r²SCAN gives RuIn3 (space group P42/mnm) (+3.6% biaxial strain in the (001) plane, other dimensions held) a ΔE vs. the undeformed cell of 37.09 meV/atom and a direction-averaged in-plane stress σip (positive for tension) of 6.783 GPa.

PBE gives Ni2AuSn (space group P4/mmm, tetragonal) a frequency of the lowest Γ-point optical mode (negative values denote imaginary frequencies) of 55.93 cm-1.

r²SCAN predicts that Na3VF7 (space group P4/mbm, tetragonal) has a largest local spin magnetic moment μ_spin of 0.960 μ_B.

PBEsol gives RbSnBr3 (space group Pm-3m, cubic) a calculated electronic band gap of 0.2 eV.

SevenNet-0 (machine-learned potential) predicts that Pd5Hg (space group P3m1, trigonal) (+0.5% biaxial strain in the (11-20) plane) has a ΔE vs. the undeformed cell of 0.349 meV/atom and a direction-averaged in-plane stress σip (positive for tension) of 0.684 GPa.

HSE06@PBE gives Mg2OsH6 (space group Fm-3m, cubic) (+1.5% biaxial strain in the (111) plane) a calculated minimum direct band gap of 4.585 eV.

EAM (force field) predicts that WMo2 (space group P-3m1, trigonal) has a frequency of the lowest Γ-point optical mode (negative values denote imaginary frequencies) of 158.5 cm-1.

PBEsol gives LaB2C2 (space group P4/mbm) (+1.5% uniaxial strain along [110], other dimensions held) a calculated electronic band gap of 0.0 eV.

r²SCAN predicts that WN (space group P63mc, hexagonal) (+1.5% shear strain between [0001] and [1-100]) has a near-Fermi-level density of states (DOS, window half-width ≈ 0.2 eV) of 0.665 states/eV per atom, an average Fermi velocity of 4.030 10⁵ m/s, a ΔE vs. the undeformed cell of 0.566 meV/atom and a stress in shear of 0.993 GPa.

PBEsol gives Zn2SnGeO6 (space group C2/m, monoclinic) (+2% uniaxial strain along [001]) an average electron effective mass of 0.22 mₑ.

r²SCAN predicts that Al7P2As5 (space group R3m, rhombohedral) has a volume per atom of 22 Å3/atom.

PBEsol predicts that Co9PtNi2 (space group P4/mmm) has a net magnetization of 1.4 μB per atom.

PBE predicts that LaFeO3 (space group Imma, orthorhombic) (remark: doubtful: it includes the strain energy of another functional's geometry) has an E_f of -2.5 eV/atom. In experiments on LaFeO3 (Pnma), the formation enthalpy is -2.801 eV/atom (compiled experimental thermochemistry).

PBEsol predicts that vacancy-ordered double perovskite Rb2SnBr6 (space group Fm-3m) (+3% biaxial strain in the (110) plane, other dimensions held) (remark: without LO-TO splitting) has a highest optical phonon frequency at Γ of 208 cm-1.

GFN1-xTB (tight binding) predicts that alpha-Ga4GeO8 (-1% biaxial strain in the (010) plane) has a volume per atom of 11 Å3/atom. Experiment gives unstrained Ga4GeO8 (C2/m) a volume of 10.84 Å³/atom (diffraction).

PBEsol gives Y5Sb3 (space group P63/mcm) (+1% uniaxial strain along [1-100]) a volume per atom of 27 Å3/atom.

PBE predicts that TaOS (space group Pmn21, orthorhombic) (at 1.5 GPa) has a near-Fermi-level density of states (DOS, window half-width ≈ 0.2 eV) of 0.450 states/eV per atom.

PBEsol gives Ga3AlN2As2 (space group Cmm2, orthorhombic) (-1% biaxial strain in the (001) plane) a near-Fermi-level density of states (DOS, window half-width ≈ 0.2 eV) of 0.151 states/eV per atom, a ΔE vs. the undeformed cell of 1.334 meV/atom and a direction-averaged in-plane stress σip (positive for tension) of -1.320 GPa.

PET-OMAD-S (machine-learned potential) gives CdZnO2 (space group Cm, monoclinic) (Cm order with 44% unlike pairs) a configurational energy relative to the ordered Cm structure containing 61% unlike pairs of 22.12 meV/atom.

SevenNet-0 (machine-learned potential) gives In2GaAs3 (space group P3m1, trigonal) a volume per atom of 28 Å3/atom.

HSE06 predicts that SrSc2TiO6 (space group Pmc21, orthorhombic) has a calculated electronic band gap of 3.8 eV.

PET-MAD-S 1.6 (machine-learned potential) predicts that Be3TlPBi2 (space group P-6m2) (remark: without LO-TO splitting) has a highest optical phonon frequency at Γ of 613 cm-1.

PBEsol predicts that TaNbC (space group P3m1, trigonal) (+1.5% biaxial strain in the (0001) plane) has a volume per atom of 14 Å3/atom.

PBE predicts that SiGe (space group Pmm2, orthorhombic) (+3% biaxial strain in the (001) plane) has a calculated electronic band gap of 0.2 eV. When Si0.5Ge0.5 (alloy, amorphous) is measured, the optical gap is 1.45 eV (film, hydrogenated a-Si,Ge:H, about 50 at.% Ge, glow discharge, Tauc plot).